compound, symmetry, system, functional, remark, result, expt.
BaGeF₄, "P4/mmm, tetragonal", -, DFT (PBEsol), doubtful: the cell is unstable against strain in DFT, B0 75 GPa, -
Ti3HfAl2C2, P3m1, -, PET-OMat-S (machine-learned potential), -, ΔHf -0.71 eV per atom, -
CaRu₂O₆, "P3̄1m, trigonal", -, SevenNet-l3i5 (machine-learned potential), -, G_VRH 29.71 GPa; aggregate Young's modulus Y (VRH) 80.20 GPa; single-crystal elastic constant C11 179.9 GPa; single-crystal elastic constant C12 107.8 GPa; single-crystal elastic constant C13 61.64 GPa; single-crystal elastic constant C33 81.44 GPa, -
1T-ZrS2, P-3m1, -, r²SCAN+D3(BJ), -, "mean κ_lat (T = 300 K) 13.38 W/(m K); 300 K lattice thermal conductivity (LTC) transverse to the c axis 18.18 W/(m K); phonon thermal conductivity along the c-axis at 300 K 3.787 W/(m K); κl,avg (300 K, no isotope scattering) 13.61 W/(m K)", thermal conductivity = 2.22 W/(m K)
GaAl₂Bi₃, "Pmn2₁, orthorhombic", -, r2SCAN meta-GGA, -, volume 32.3 Å³/atom, -
Mg₄ZnO₅, "R3̄m, rhombohedral", -, DFT (PBEsol), -, mh* (harmonic average over directions) 1.172 m_e; G_VRH 107.8 GPa; aggregate Young's modulus Y (VRH) 265.8 GPa; single-crystal elastic constant C11 327.8 GPa; single-crystal elastic constant C12 90.09 GPa, -
ZrAu, P4/nmm, -, PET-OMAD-S (machine-learned potential), without LO-TO splitting, highest-frequency Γ mode without LO–TO splitting 206 cm^-1, -
CsRb₃Au₂HCl, "Pm, monoclinic", -, r2SCAN meta-GGA, -, electron band mass 0.67 m_e, -
YInSe₃, "P2₁/m, monoclinic", -, DFT (PBEsol), -, B0 25 GPa, -
Co2Al2SiGe, Imma, -, r²SCAN+rVV10, -, DOS within ~0.4 eV of EF 0.338 states/eV per atom; spin polarization around the Fermi energy 26.28 %; maximum spin magnetic moment on a single atom 0.611 μB, -
NiCu2, I4/mmm, -, HSE06 hybrid DFT, -, lowest ω_opt(Γ) (< 0 if imaginary) 153.5 cm^-1, -
InAlPAs, "P3m1, trigonal", -3% uniaxial strain parallel to [11̄00], PET-OMat-S (machine-learned potential), -, E_strain 6.445 meV per atom; uniaxial stress (tension positive) -2.703 GPa, -
Pb₂NH, "P3̄m1, trigonal", -, HISS+SOC, -, lowest ω_opt(Γ) (< 0 if imaginary) -374.5 cm^-1, -
Ga₃AlN₂P₂, "R3m, rhombohedral", -, DFT (PBEsol), -, volume 15.5 Å³/atom, -
Sr₂H₄SeS₃, "Cm, monoclinic", "-3% [001] uniaxial strain, lateral dimensions fixed", r²SCAN+D3(BJ), -, lowest ω_opt(Γ) (< 0 if imaginary) 25.00 cm^-1, -
MnScAlS₂Se₂, "P1, triclinic", -, TPSS, -, maximum spin magnetic moment on a single atom 4.272 μB, -
HfNiBi, "F4̄3m, cubic", -, WC, -, DOS within ~0.2 eV of EF 0.605 states/eV per atom; mean Fermi velocity ⟨vF⟩ 4.830 10⁵ m/s, -
Mn₂RuSi, "Pmmm, orthorhombic", -, PET-OMat-S (machine-learned potential), without LO-TO splitting, highest-frequency Γ mode without LO–TO splitting 357 cm^-1, -
NbCr7, I4/mmm, -, HSE06 hybrid DFT, -, lowest ω_opt(Γ) (< 0 if imaginary) 166.6 cm^-1, -
stibnite Sb2S3, Pnma, +1.5% biaxial strain in the (001) plane, r²SCAN+D3(BJ), -, volume 25.1 Å³/atom, unstrained Sb2S3 (Pnma): volume = 24.37 Å³/atom (diffraction)
Si₃CGe₂, "I4̄m2, tetragonal", -2.4% uniaxial strain parallel to [110], r2SCAN meta-GGA, -, DOS within ~0.2 eV of EF 0.047 states/eV per atom; E_strain 4.662 meV per atom; uniaxial stress (tension positive) -3.567 GPa, -
SrCu₂O₂, "I4₁/amd, tetragonal", -0.8% uniaxial strain parallel to [110], r²SCAN+D4, -, calculated minimum direct energy gap 2.031 eV, SrCu2O2 (I41/amd): band gap = 3.2 eV (p-type)
HfTiN2O, I4mm, -, r2SCAN meta-GGA, -, "lowest ω_opt(Γ) (< 0 if imaginary) 176.5 cm^-1; relative permittivity εr (electronic contribution, averaged over directions) 6.330; zero-frequency electronic refractive index (directional average) 2.516", -
Zn₂SeTe, "I4̄2d, tetragonal", -, DFT (PBEsol), doubtful, static dielectric constant 11.1, -